Computed values

ordered AlAs$_{0.5}$Sb$_{0.5}$ (P3m1, No. 156) (-3.6% (10$\bar{1}$0) biaxial strain) was studied in LDA, where its volume per atom equals 24.1 Å³/atom.
ordered Cd$_{0.5}$Hg$_{0.5}$Te (Pmm2, No. 25) was studied in MACE-MPA-0 (machine-learned potential), where its volume per atom equals 36.9 Å³/atom.
Mn8CN (Fm-3m) was studied in SevenNet-l3i5 (machine-learned potential), where its volume per atom equals 10.9 Å³/atom.
Within LDA, YGaN$_{2}$ (P$\bar{4}$m2, No. 115) (+0.5% uniaxial deformation along [100]) is found to have a volume per atom of 14.1 Å³/atom.
lithium indium telluride (LiInTe$_{2}$) (R$\bar{3}$m, No. 166) was studied in PET-MAD-S 1.6 (machine-learned potential), where its volume per atom equals 27.1 Å³/atom.
Within r2SCAN, Cr$_{5}$Te (Cmmm, No. 65) (pressure: 8 GPa) is found to have a volume per atom of 12.3 Å³/atom.
molybdenum diphosphide (MoP$_{2}$) (Cmc2$_{1}$, No. 36) (-1% uniaxial deformation along [100]) was studied in r2SCAN, where its volume per atom equals 14.7 Å³/atom.
Within PBEsol, HfSc$_{3}$Co$_{2}$ (Fmm2, No. 42) is found to have a volume per atom of 17.7 Å³/atom.
Within PBEsol, alpha-Ti (P63/mmc) is found to have a volume per atom of 16.7 Å³/atom. As measured, it has a volume of 17.66 Å³/atom (diffraction).
Within MS1, elpasolite-type NaK$_{2}$GaF$_{6}$ (Fm$\bar{3}$m, No. 225) is found to have a volume per atom of 14.2 Å³/atom.
Mg$_{6}$SSe$_{2}$Te$_{3}$ (Pm, No. 6) (+2.4% (100) biaxial strain) was studied in r2SCAN, where its volume per atom equals 29.8 Å³/atom.
MgScInGa (Pmmm, No. 47) was studied in PET-OMat-S (machine-learned potential), where its volume per atom equals 20.3 Å³/atom.
Within PET-OMat-S (machine-learned potential), Cd6HgTe7 (R3m) is found to have a volume per atom of 36.5 Å³/atom.
ordered MgSe$_{0.5}$Te$_{0.5}$ (R$\bar{3}$m, No. 166) was studied in PBEsol, where its volume per atom equals 22.9 Å³/atom.
ideal β-cristobalite germanium dioxide (Fd$\bar{3}$m, No. 227) was studied in PBEsol, where its volume per atom equals 20.9 Å³/atom. As measured, GeO2 (P42/mnm) has a volume of 9.26 Å³/atom (diffraction).
Within PBEsol, Ca$_{4}$BiTe$_{2}$Br (I4/mmm, No. 139) is found to have a volume per atom of 31.0 Å³/atom.
MoNi5 (Cmmm) (at 2 GPa) was studied in PBEsol, where its volume per atom equals 11.0 Å³/atom.
YSc2InN4 (P4/mmm) (-1% biaxial strain in the (001) plane) was studied in MACE-MPA-0 (machine-learned potential), where its volume per atom equals 12.5 Å³/atom.
Within SevenNet-0 (machine-learned potential), MgAl$_{2}$SeS$_{2}$Te (P1, No. 1) is found to have a volume per atom of 25.5 Å³/atom.
Within MS2, lonsdaleite (C) (P63/mmc) is found to have a volume per atom of 5.6 Å³/atom. Experiment gives it a volume of 5.66 Å³/atom (diffraction).
CuInAl3GaO8 (R3m) (-1.5% biaxial strain in the (0001) plane) was studied in HSE06, where its volume per atom equals 9.9 Å³/atom.
Within PET-OMat-S (machine-learned potential), Hg$_{4}$Se$_{2}$STe (Pm, No. 6) is found to have a volume per atom of 31.3 Å³/atom.
Within r2SCAN, ZnIr2Te4 (Fd-3m) is found to have a volume per atom of 25.4 Å³/atom.
Within r²SCAN+rVV10+SOC, Ga$_{3}$N$_{2}$As (P3m1, No. 156) is found to have a volume per atom of 14.5 Å³/atom.